First-principles data

Crystal; Space group; System; measured; Method; Remark; Volume [Å³ per atom]
AlIn3Sb2As2; Pmm2; -; -; GGA-PBEsol; -; 29.8
InCu2PdCo; P3m1; -; -; r2SCAN meta-GGA; not the ground state; 15.3
SnGe3Si6; R3m; -1.2% biaxial strain in the (0001) plane; -; GFN1-xTB (tight binding); -; 23.2
BrF5; Cmc21; at 4.5 GPa; -; rVV10; -; 12.7
AlGa2MgBa; I-4m2; -; -; HSE06 hybrid DFT; -; 24.0
Ti2InC; R3m; -; -; rev-vdW-DF2; -; 15.0
YLiS2; P-3m1; -; -; SevenNet-0 (machine-learned potential); -; 21.0
Cs4H4TeS3; Cm; -; -; r2SCAN+D3(BJ); -; 28.9
InAuZr; F-43m; -2.25% biaxial strain in the (111) plane; -; PET-OMat-S (machine-learned potential); -; 22.3
HfTiNi6; Cmmm; -; -; vdW-DF; -; 12.9
TiSnPtSe6; P3m1; +3.6% biaxial strain in the (0001) plane; -; HSE06+D3(BJ); -; 22.4
Sn5Ge4C3; P3m1; -; -; PET-OMAD-S (machine-learned potential); -; 19.5
Ti3HfS3Se5; P3m1; -; -; HSE06+D3(BJ); -; 20.2
alpha-Ti; -; +1% biaxial strain in the (10-10) plane; unstrained Ti (P63/mmc): volume 17.66 Å³/atom (diffraction); optB86b-vdW; -; 17.1
Ru2Ni2Sr2Si3Ge; C2; +0.75% biaxial strain in the (001) plane; -; HSE06 hybrid DFT; -; 17.8
Zn10TiZr; C2/m; -; -; HSE06 hybrid DFT; -; 15.6
AlGa2InSb4; P-42m; +2% biaxial strain in the (001) plane; -; r2SCAN meta-GGA; -; 31.2
Sn2STe; Pmn21; -; -; r2SCAN+rVV10; -; 28.7
Y3ScIr4; P4/mmm; -; -; r2SCAN meta-GGA; -; 19.0
Au5Cu; P4/mmm; -; -; HSE06 hybrid DFT; -; 16.7
ZnZrHfN; C2/m; -; -; GGA-PBEsol; -; 15.3
Al6InSb3As4; C2/m; -; -; r2SCAN meta-GGA; -; 21.1
Pd2TaP2; P-3m1; -; -; AM05; -; 15.3
Cr2FeS4; C2/m; -0.8% biaxial strain in the (001) plane; unstrained Cr2FeS4 (Fd-3m): volume 17.83 Å³/atom (diffraction); HSE06 hybrid DFT; -; 13.2